Simulation summary

B20 CoSi (P2$_1$3) by HISS → calculated band gap 0.00 eV
L12 FePd$_3$ (Pm$\bar{3}$m), -2.4% uniaxial strain along [110], other dimensions held by PBEsol+SOC → D(E) averaged from about 0.2 eV below to about 0.2 eV above E$_F$ 0.904 states/eV per atom, maximum site-projected spin moment 3.219 μB, magnitude of the largest atomic orbital magnetic moment 0.073 μB; vs experiment: unstrained FePd3 (Pm-3m): ordered moment 2.86 μB (for Fe, ordered alloy, neutron diffraction)
PdNi$_2$AuIn$_6$ (Pm) by r²SCAN → mean bond length between the Au site and its 11 nearest neighbours 2.915 Å
Cs$_2$PdHg$_2$Cl$_8$ (C2/m), on the lattice of Rb2PdHg2Cl8 by WC (remark: doubtful: it relaxed to a cell whose proportions differ from the given one's by over 8%) → average electron effective mass 2.19 m0
Sn$_4$Se$_5$S$_3$ (Pm) by r²SCAN+D3(BJ) → calculated band gap 0.93 eV
MnCo$_5$Ga$_4$ (P4/mmm) by PBEsol → calculated band gap 0.00 eV
Zn$_3$SeTe$_2$ (C222) by LDA → ΔE$_f$ -0.33 eV/atom
HfRhGa (P$\bar{6}$2m) by MACE-MPA-0 (machine-learned potential) → cell volume per atom 16.7 Å³ per atom
TiAu3 (Pmmn) by PBEsol → ΔE$_f$ -0.38 eV/atom
CdMn3Se2Te2 (R3m), on the lattice of CdZn3Se2Te2 by HSE06 → calculated band gap 1.00 eV
Co$_{10}$CuPd (Cm) by PBEsol → total magnetic moment per atom 1.34 μ_B/atom
C$_{26}$H$_{18}$Se$_2$ (P$\bar{1}$), at 1 GPa by rVV10 → cell volume per atom 9.8 Å³ per atom; vs experiment: C26H18Se2 (P-1) at ambient pressure: volume 11.06 Å³/atom (292 K, diffraction)
Ag$_9$Li (Pmmm) by MGGAC (remark: doubtful: the k-mesh, or the interpolation on it, may be too coarse) → D(E) averaged from about 0.2 eV below to about 0.2 eV above E$_F$ 0.267 states/eV per atom
Ag2ScTlS4 (I-4) by HSE06 → calculated minimum direct band gap 1.942 eV
Cd$_3$Zn$_2$Se$_3$Te$_2$ (Cm) by vdW-DF-cx → average electron effective mass 0.07 m0
Sr$_2$Au$_3$AlGa$_4$ (P$\bar{4}$m2) by r²SCAN → crystal density 8.418 g/cm^3, average nearest-neighbour interatomic distance 2.755 Å, lattice constant a 4.403 Å, lattice constant c 10.91 Å, mean distance between the Ga site and its first-shell neighbors 2.624 Å
B$_2$S$_3$ (P3$_1$21) by r²SCAN → crystal density 2.147 g/cm^3, average nearest-neighbour interatomic distance 1.803 Å, lattice constant a 5.467 Å, lattice constant c 10.56 Å, mean bond length between the S site and its 2 nearest neighbours 1.821 Å; vs experiment: B2S3 (amorphous): density 1.55 g/cm³ (298 K)
VPt7 (Fm-3m), at 8 GPa by LAK → D(E) averaged from about 0.2 eV below to about 0.2 eV above E$_F$ 1.315 states/eV per atom, near-E$_F$ spin polarization -10.11 %, maximum site-projected spin moment 0.285 μB
BaSc$_2$HfO$_6$ (P4/mmm) by MACE-MPA-0+D3(BJ) (machine-learned potential) (remark: without LO-TO splitting) → ω$_{max}$(Γ) 861 cm^-1
TiNi2Si6 (P-3m1) by MACE-MPA-0 (machine-learned potential) (remark: without LO-TO splitting) → ω$_{max}$(Γ) 356 cm^-1
Mn$_2$CrGeS$_6$ (R3) by r²SCAN+rVV10 (remark: doubtful: it includes the strain energy of another functional's geometry) → ΔE$_f$ -0.82 eV/atom
r-BN (R3m), at 3 GPa by LDA → average electron effective mass 0.47 m0
Li$_2$PtBr$_6$ (Fm$\bar{3}$m) by HSE06 → calculated band gap 2.02 eV
CuAs$_2$O$_6$ (P$\bar{1}$), -1.6% uniaxial strain along [010] by rev-vdW-DF2 → calculated band gap 0.68 eV
Hg$_3$Zn$_5$S$_6$Se$_2$ (P3m1), -0.8% biaxial strain in the (0001) plane by r²SCAN → cell volume per atom 22.4 Å³ per atom
BiInTe$_3$ (R3m) by r²SCAN → crystal density 7.335 g/cm^3, average nearest-neighbour interatomic distance 3.090 Å, lattice constant a 4.415 Å, lattice constant c 28.43 Å, mean bond length between the In site and its 6 nearest neighbours 3.102 Å
Li$_2$MgSi (F$\bar{4}$3m) by PET-OMat-S (machine-learned potential) → cell volume per atom 16.1 Å³ per atom
Mo4CuGeC2 (P-6m2), on the lattice of Mo4AuGeC2 by r²SCAN → K$_0$ 167 GPa
In$_4$Co (Ibam), on the lattice of Mg4Co by r²SCAN (remark: doubtful) → D(E) averaged from about 0.2 eV below to about 0.2 eV above E$_F$ 0.418 states/eV per atom, near-E$_F$ spin polarization 0.13 %, maximum site-projected spin moment 1.352 μB
Mg3LiCu2 (P4/mmm) by PET-OMat-S (machine-learned potential) → elastic constant C$_{44}$ 45.93 GPa, ν$_H$ 0.239, aggregate compressional wave velocity V$_P$ 4.817 km s⁻¹, polycrystalline shear wave velocity 2.819 km s⁻¹, Θ$_D$ (elastic) 363.2 K
CdZrN2 (I41/amd) by mBEEF → average electron effective mass 0.22 m0
Nb6Cr (C2/m) by PET-MAD-S 1.6 (machine-learned potential) → cell volume per atom 17.2 Å³ per atom